DFT results

[PET-OMat-S (machine-learned potential)] InBr3 in P63/m, No. 176 (remark: doubtful: it relaxed to a cell whose proportions differ from the given one's by over 8%): volume = 48.3 Å³ per atom [lab value: InBr3 (C2/m): volume 30.33 Å³/atom (diffraction)]
[DFT-r2SCAN] L12-ordered AuFe3: volume = 13.7 Å³ per atom